2H-SnS2 [#164], +1.6% biaxial strain parallel to (10-10), zero out-of-plane strain by DFT (LDA) → calculated Eg (direct) 1.537 eV; vs expt.: unstrained SnS2 (P-3m1): smallest direct gap = 2.88 eV (optical measurement)
RbKAg2Se2 [P4mm] by DFT-HSE06 → calculated Eg (direct) 1.410 eV
LaSH [#187] by DFT-r2SCAN → calculated Eg (direct) 2.881 eV
polar orthorhombic HfO2 [#29] by r²SCANh → calculated Eg (direct) 6.014 eV; vs expt.: HfO2 (phase not stated): smallest direct gap = 5.9 eV
Al3GaPAs3 [#38] by GLLB-SC → calculated Eg (direct) 2.064 eV
SnZrBa2O6 [#87] by vdW-DF-cx → calculated Eg (direct) 3.693 eV; vs expt.: BaZr0.5Sn0.5O3 (alloy, Pm-3m): band gap = 4.2 eV (UV-vis diffuse reflectance at room temperature)
CsMg4PAs2 [P4/mmm], +1% biaxial strain in the (100) plane by r²SCAN+SOC → calculated Eg (direct) 1.714 eV
Al2MgTe4 [#166] by HSE06+D3(BJ) → calculated Eg (direct) 1.483 eV
K2RbBiF6 [R3], +3% biaxial strain in the (11-20) plane, other dimensions held by DFT-HSE06 → calculated Eg (direct) 6.247 eV
chalcopyrite GaCuS2, -3% strain applied along the [110] axis by DFT-PBEsol → calculated Eg (direct) 0.863 eV; vs expt.: unstrained GaCuS2 (chalcopyrite, I-42d): band gap = 2.4 eV (300 K)
Ba3OS2 [#164], uniaxially strained by +2.4% along [1-100], zero transverse strain by B1WC → calculated Eg (direct) 3.219 eV
BaSrCa2As2O [I4mm], on the lattice of BaSrCa2Sb2O by DFT-PBEsol → calculated Eg (direct) 0.912 eV
ZnS [P3m1] by DFT-r2SCAN → calculated Eg (direct) 2.716 eV; vs expt.: ZnS (β, F-43m): band gap = 3.6 eV (0 K)
ZrGeO4 [#65], -2.25% biaxial strain parallel to (010), zero out-of-plane strain by DFT (LDA) → calculated Eg (direct) 1.483 eV
BeZnSe2 [Pmn21] by evGW@r²SCAN → calculated Eg (direct) 3.642 eV
LiRbCl2 [#129], +2.4% strain applied along the [001] axis by DFT-PBEsol → calculated Eg (direct) 5.033 eV
BiBa4Te2I [#139] by DFT-HSE06 → calculated Eg (direct) 1.155 eV
RbIO3 [#31], same cell size and shape as CsIO3 by DFT (LDA) → calculated Eg (direct) 2.658 eV; vs expt.: unstrained RbIO3 (R3m): optical gap = 4.0 eV (at an unstated temperature)
Mg3Cd3S4Te2 [P3m1], on the lattice of Mg3Zn3S4Te2 by HISS → calculated Eg (direct) 1.782 eV
InScSe2 [#194], biaxially strained by +2% in the (0001) plane by DFT-HSE06 → calculated Eg (direct) 1.601 eV, E_strained − E_unstrained 5.434 meV per atom, mean biaxial stress (tension positive) 1.659 GPa
Sr2SSe [#160] by DD-RSH-CAM → calculated Eg (direct) 4.320 eV
InLuOSe2 [#129], same cell size and shape as LaInOSe2 by DFT-HSE06 → calculated Eg (direct) 1.502 eV
Mg2CdZnTe4 [P-4m2] by DFT-HSE06 → calculated Eg (direct) 2.373 eV, hole effective mass (harmonic mean over directions) 0.330 m₀
Al3GaN4 [#115] by DFT-HSE06 → calculated Eg (direct) 4.604 eV; vs expt.: Al0.75Ga0.25N (alloy, wurtzite, P63mc): band gap = 5.25 eV (film, 300 K, deep-UV photoluminescence)
AlBAs2 [#160], at 10 gigapascals by DFT-HSE06 → calculated Eg (direct) 1.578 eV
CdGa2O4 [P-42m], -1.2% biaxial strain in the (001) plane by mBEEF → calculated Eg (direct) 2.060 eV; vs expt.: unstrained CdGa2O4 (Fd-3m): band gap = 3.5 eV (powder, diffuse reflectance)
PtSTe [#216] by DFT-r2SCAN → calculated Eg (direct) 0.984 eV
CdB2SiO6 [#148], same cell size and shape as CdB2GeO6 by GW (G0W0@r²SCAN) → calculated Eg (direct) 6.397 eV
HfAgScS4 [#74] by DFT-HSE06 → calculated Eg (direct) 1.559 eV
Bi3O4Br [P4/mmm] by r²SCAN+D4 → calculated Eg (direct) 2.013 eV
GaS [#58], +1% strain applied along the [100] axis by DFT-HSE06 → calculated Eg (direct) 2.900 eV; vs expt.: unstrained GaS (P63/mmc): smallest direct gap = 2.83 eV (single crystal, 298 K, peak position, possibly excitonic, reflection peak)
GaAu2LuS4 [#82] by DD-RSH-CAM → calculated Eg (direct) 2.159 eV